First-principles data

At the SevenNet-l3i5 (machine-learned potential) level, ScBi2FeO6 (No. 146) shows a Voigt–Reuss–Hill shear modulus of 45.70 GPa, an E_VRH of 119.5 GPa, a C11 of 200.8 GPa, a C12 of 109.1 GPa, a C13 of 56.32 GPa and a C33 of 131.3 GPa.

According to PET-OMAD-S (machine-learned potential), TiWC (No. 156) has a Voigt–Reuss–Hill shear modulus of 102.8 GPa, an E_VRH of 268.5 GPa, a C11 of 427.5 GPa, a C12 of 132.1 GPa, a C13 of 135.3 GPa and a C33 of 412.9 GPa.

In the lab, SnTe (Fm-3m) shows a shear modulus of 20.8 GPa (isotropic average of measured elastic constants), a Young's modulus of 51.2 GPa (ultrasonic pulse echo), a C11 of 109.3 GPa (cubic, 293 K), a C12 of 7.5 GPa (298 K), a C44 of 11.72 GPa (298 K) and a Poisson's ratio of 0.267 (isotropic average of measured elastic constants). According to SevenNet-l3i5 (machine-learned potential), rock-salt SnTe (No. 225) has a Voigt–Reuss–Hill shear modulus of 22.17 GPa, an E_VRH of 55.91 GPa, a C11 of 107.2 GPa, a C12 of 4.92 GPa, a C44 of 11.67 GPa and a ν (Hill average) of 0.261.

At the MACE-MPA-0 (machine-learned potential) level, Au3Fe (C2/m) shows a Voigt–Reuss–Hill shear modulus of 30.45 GPa, an E_VRH of 84.76 GPa, a ν (Hill average) of 0.392, a polycrystalline longitudinal sound velocity of 3.272 km s⁻¹, a polycrystalline transverse sound velocity of 1.379 km s⁻¹ and a Debye characteristic temperature from elastic data of 181.4 K.

At the PET-OMat-S+D3(BJ) (machine-learned potential) level, Mg3SeTe2 (P3m1) shows a Voigt–Reuss–Hill shear modulus of 11.65 GPa, an E_VRH of 31.88 GPa, a C11 of 60.23 GPa, a C12 of 33.46 GPa, a C13 of 27.39 GPa and a C33 of 65.35 GPa.

According to PET-OMAD-S (machine-learned potential), In5AsSb4 (No. 160) has a Voigt–Reuss–Hill shear modulus of 20.68 GPa, an E_VRH of 53.48 GPa, a C11 of 74.68 GPa, a C12 of 27.63 GPa, a C13 of 25.86 GPa and a C33 of 80.21 GPa.

According to PET-OMat-S (machine-learned potential), TiSiO4 (No. 216) has a Voigt–Reuss–Hill shear modulus of 26.35 GPa, an E_VRH of 73.31 GPa, a C11 of 134.7 GPa, a C12 of 100.5 GPa and a C44 of 35.26 GPa.

According to PET-OMat-S (machine-learned potential), Ru2NiSi6 (No. 139) has a Voigt–Reuss–Hill shear modulus of 30.47 GPa, an E_VRH of 86.10 GPa, a C11 of 192.4 GPa, a C12 of 141.5 GPa, a C13 of 154.8 GPa and a C33 of 194.9 GPa.